Computed values

hexagonal La2O3
functional: TPSS
calculated band gap E_g: 3.98 eV
experiment: band gap = 5.4 eV (single crystal, optical absorption edge)